Calculations on TaFeB (P-62m) (spin-unpolarized) with DFT-r2SCAN yield a volume of 10.8 Å3/atom.
With DFT-r2SCAN, we obtain for V4C2N (Pnma) a volume of 9.8 Å3/atom.
Calculations on LiCa3RuO6 (R-3c) with DFT-r2SCAN yield a volume of 11.9 Å3/atom.
With DFT-PBE, we obtain for CrPSe3 (Fdd2) a volume of 23.4 Å3/atom.
Measurements on FeSiO3 (Pbca) find a volume of 10.94 Å³/atom (diffraction). Calculations on FeSiO3 (C2/c) with r2SCAN+U yield a volume of 10.8 Å3/atom.
Experimentally, BeO (P63mc) has a volume of 6.90 Å³/atom (diffraction). With DFT-r2SCAN, we obtain for BeO (beryllia) (Pm-3n) a volume of 8.3 Å3/atom.
Calculations on Fe3Ni3Ge2 (P-4m2) with DFT-r2SCAN yield a volume of 11.7 Å3/atom.
With DFT (LDA), we obtain for MnNiP (P-62m) a volume of 10.6 Å3/atom.
With DFT-PBE, we obtain for HfGa4 (C2/m) (no spin) a volume of 17.5 Å3/atom.
With DFT-r2SCAN, we obtain for Li2Ba5CaN2 (Amm2) a volume of 38.6 Å3/atom.
With r2SCAN+U, we obtain for Li2VO(PO4) (C2/c) a volume of 10.2 Å3/atom.
Calculations on Rb2Pt4AgTl3 (P-4m2) with DFT-r2SCAN yield a volume of 25.1 Å3/atom.
Experiment gives Ba2NiMoO6 (Fm-3m) a volume of 13.03 Å³/atom (diffraction). Calculations on double perovskite Ba2NiMoO6 with r2SCAN+rVV10 yield a volume of 12.9 Å3/atom.
With DFT-r2SCAN, we obtain for K2AgAuO4 (Amm2) a volume of 18.9 Å3/atom.
Calculations on La2Ru3Ge5 (Ibam) with DFT-r2SCAN yield a volume of 18.7 Å3/atom.
With DFT-PBE, we obtain for WReB (P-62m) (no spin) a volume of 12.2 Å3/atom.